First-principles data

We ran HSE06 on BiCuO4 (space group Cmmm) and found that its calculated VBM–CBM gap is 0.00 eV. When La2CoNiO6 (space group R-3) is calculated with PBEsol, the calculated VBM–CBM gap is 0.00 eV. We ran WC on Ta5Nb2 (space group R-3m) and found that its calculated VBM–CBM gap is 0.00 eV. We ran PBEsol on Cu2GaBSe4 (space group I-4) and found that its calculated VBM–CBM gap is 0.91 eV. In experiments on SiSe2 (phase not stated), the band gap is 2.4 eV. When orthorhombic silicon(IV) selenide (space group Ibam) is calculated with LDA (remark: doubtful: it relaxed to a cell whose proportions differ from the given one's by over 8%), the calculated VBM–CBM gap is 1.32 eV. We ran PBEsol+U on scheelite-type lead molybdenum oxide and found that its calculated VBM–CBM gap is 2.95 eV. Measurements on unstrained ZnTe (F-43m) find a band gap of 2.26 eV. When zinc-blende ZnTe (+2.4% uniaxial strain along [110]) is calculated with SG4, the calculated VBM–CBM gap is 1.19 eV. When ordered ZnGaSnSb2.5As0.5 (space group C2) is calculated with PBEsol, the calculated VBM–CBM gap is 0.00 eV. When Ba2AgAuO4 (space group C2/m) is calculated with HSE06, the calculated VBM–CBM gap is 2.15 eV. We ran HSE06 on Cd2Hg2ZnSe5 (space group Cm) (+1.5% biaxial strain in the (001) plane) and found that its calculated VBM–CBM gap is 0.82 eV. When ZrMoTe4 (space group Pmmn) is calculated with PBEsol, the calculated VBM–CBM gap is 0.00 eV. We ran r2SCAN on Rb2Hg2TeSe (space group C2/m) and found that its calculated VBM–CBM gap is 2.18 eV. We ran WC on ordered NaIn0.5Ga0.5Se2 (space group I-4) (at 1.5 GPa) (remark: doubtful: it relaxed to a cell whose proportions differ from the given one's by over 8%) and found that its calculated VBM–CBM gap is 1.44 eV. We ran LDA on NbPd2P2 (space group P-3m1) and found that its calculated VBM–CBM gap is 0.00 eV. We ran LDA on BeZnSeTe (space group R3m) (+3% uniaxial strain along [1-100]) and found that its calculated VBM–CBM gap is 1.09 eV. We ran MN15 on TiRhCuSn (space group F-43m) and found that its calculated VBM–CBM gap is 1.60 eV. We ran HSE06 on CaAl2Sb2 (space group R-3m) and found that its calculated VBM–CBM gap is 0.32 eV. We ran LDA on Hg2ZnSSe2 (space group P3m1) and found that its calculated VBM–CBM gap is 0.00 eV. When KBaSeCl (space group P4/mmm) is calculated with HSE06, the calculated VBM–CBM gap is 3.25 eV. When InGa3Al2N6 (space group C222) is calculated with PBEsol+D3(BJ), the calculated VBM–CBM gap is 1.88 eV. As measured, GaN (2H, P63mc) has a band gap of 3.39 eV (300 K). We ran r2SCAN0 on rock-salt GaN (space group Fm-3m) and found that its calculated VBM–CBM gap is 2.95 eV. Experiment gives SnS2 (hexagonal, P-3m1) a band gap of 2.22 eV (300 K). We ran DD-PBE0 on stannic sulfide (SnS2) (space group Pna2_1) and found that its calculated VBM–CBM gap is 3.15 eV. When Mg2Cd2Hg2TeS5 (space group C2) (+3% uniaxial strain along [010]) is calculated with LAK, the calculated VBM–CBM gap is 1.26 eV. When P4O2S2TeSe (space group Cm) is calculated with HSE06+D3(BJ), the calculated VBM–CBM gap is 1.05 eV.